Computed values

We ran PBEsol on KMgScH₆ (space group P6̄m2) and found that its volume is 9.8 Å³/atom.

We ran rigid-ion Morse (force field) on cubic strontium stannate (space group Pm3̄m) (remark: without LO-TO splitting) and found that its highest zone-center phonon frequency is 722 cm-1.

We ran vdW-DF on VAsCl (space group Amm2) (-1.5% biaxial strain in the (100) plane) and found that its calculated band gap is 0.00 eV.

We ran PET-OMAD-S (machine-learned potential) on Hg₂InVAs₄ (space group I4̄) and found that its bulk modulus is 61 GPa.

We ran PBE on Ba₄PbTi₅O₁₅ (space group P4/mmm) (+2.25% biaxial strain in the (001) plane) and found that its energy relative to the unstrained cell is 11.44 meV/atom and its mean in-plane stress, positive in tension is 6.224 GPa.

When Au2AsPO8 (space group C2) (+1% biaxial strain in the (001) plane) is calculated with SevenNet-l3i5 (machine-learned potential), the energy relative to the unstrained cell is 0.444 meV/atom and the mean in-plane stress, positive in tension is 0.446 GPa.

When α-tungsten monoboride is calculated with revTPSS, the volume is 10.2 Å³/atom. In experiments on it, the volume is 10.27 Å³/atom (diffraction).

When Ga2AlPAs2 (space group Imm2) (+1% biaxial strain in the (001) plane) is calculated with PBE, the mean electron effective mass is 0.07 m_e.

We ran LDA on SrNbSbS6 (space group P312) and found that its elastic constant C11 is 92.13 GPa, its elastic constant C12 is 65.97 GPa, its elastic constant C13 is 33.67 GPa, its elastic constant C33 is 42.95 GPa and its elastic constant C44 is 15.02 GPa.

We ran PBEsol on FeNiP₂S₆ (space group C2) and found that its density of states within about 0.2 eV of the Fermi level is 0.431 states/eV per atom, its spin polarisation near the Fermi level is -77.18 % and its largest spin moment on one atom is 3.052 μB.

When L12 Fe3Pt (space group Pm-3m) (at 6 GPa) is calculated with MEAM (force field) (remark: without LO-TO splitting), the highest zone-center phonon frequency is 247 cm-1.

We ran PBEsol0 on La3Ti2N3O4 (space group I-4m2) (at 8 GPa) and found that its calculated smallest direct gap is 2.846 eV.

When InGa5As6 (space group Cm) is calculated with PBEsol, the mean distance from the As site to its 4 nearest neighbours is 2.484 Å.

When RuCuAl₂ (space group P4/mmm) is calculated with PBEsol, the density of states within about 0.2 eV of the Fermi level is 0.301 states/eV per atom and the mean Fermi velocity is 6.573 10⁵ m/s.

We ran MS2 on alpha-cristobalite silica (remark: doubtful: it includes the strain energy of another functional's geometry) and found that its energy relative to the P3221 structure is 1.30 meV/atom.

When Cd3SeTe2 (space group P3m1) (at 3 GPa) is calculated with PBE+D3 (remark: without LO-TO splitting), the highest zone-center phonon frequency is 200 cm-1.

When Mo₃VS₇Se (space group P3m1) (-0.5% biaxial strain in the (0001) plane) is calculated with LDA, the net magnetic moment is 0.00 μB/atom.

We ran r²SCAN on MgCo2F8 (space group I422) and found that its net magnetic moment is 0.00 μB/atom.

When In₂Ga₂SeTe₃ (space group Fmm2) (at 4.5 GPa) is calculated with r²SCAN, the calculated band gap is 0.00 eV.

When Hf₄Tl₃ (space group P6/mmm) is calculated with PBE (remark: doubtful: it includes the strain energy of another functional's geometry), the formation energy is 0.17 eV/atom.

When ScY₂Al₂N₅ (space group R3m) is calculated with MS2, the mean electron effective mass is 0.30 m_e.

We ran MACE-MPA-0 (machine-learned potential) on HfPtSi (space group F-43m) and found that its longitudinal speed of sound in a polycrystal is 4.792 km/s, its transverse speed of sound in a polycrystal is 2.307 km/s and its elastic Debye temperature is 290.4 K.

We ran PBE on HfZrMo₄ (space group F4̄3m) and found that its density of states within about 0.2 eV of the Fermi level is 0.548 states/eV per atom.

When rock-salt titanium nitride is calculated with PBE, the density of states within about 0.2 eV of the Fermi level is 0.406 states/eV per atom and the mean Fermi velocity is 7.275 10⁵ m/s.

When SiGeO₄ (space group I4₁md) (+2% uniaxial strain along [001]) is calculated with r²SCAN, the volume is 8.6 Å³/atom.

When cesium chloride (CsCl) (space group Fm3̄m) (on the lattice of RbCl) is calculated with GLLB-SC, the calculated smallest direct gap is 8.572 eV. Experiment gives unstrained CsCl (Pm-3m) a band gap of 8.3 eV.

When a nanosheet of LiCuBr₂ (+1% uniaxial strain in its plane, at right angles to a shortest lattice vector) is calculated with PBE (remark: doubtful: the reference from which the result counts may be unsound), the electron affinity is 3.16 eV.

We ran MACE-MPA-0 (machine-learned potential) on Pd3HgC (space group Pm-3m) (remark: without LO-TO splitting) and found that its highest zone-center phonon frequency is 139 cm-1.

We ran PET-OMat-S (machine-learned potential) on TaCrC2 (space group R-3m) and found that its shear modulus (Hill average) is 151.8 GPa, its Young's modulus (Hill average) is 373.4 GPa, its elastic constant C11 is 440.9 GPa, its elastic constant C12 is 141.7 GPa, its elastic constant C13 is 130.6 GPa and its elastic constant C33 is 386.8 GPa.

When BaCaPb₂O₆ (space group P4/mmm) is calculated with LDA, the formation energy is -1.90 eV/atom.

We ran PBE on MnS (space group F-43m) (at 2 GPa) and found that its volume is 21.5 Å³/atom. Experimentally, MnS (F-43m) at ambient pressure has a volume of 21.95 Å³/atom (diffraction).

We ran PBEsol on YFe₂ (space group P6₃/mmc) (+2.25% biaxial strain in the (0001) plane, other dimensions held) and found that its net magnetic moment is 1.05 μB/atom. In experiments on unstrained YFe2 (phase not stated), the saturation moment per atom is 1 μB (crystalline compound, not amorphous).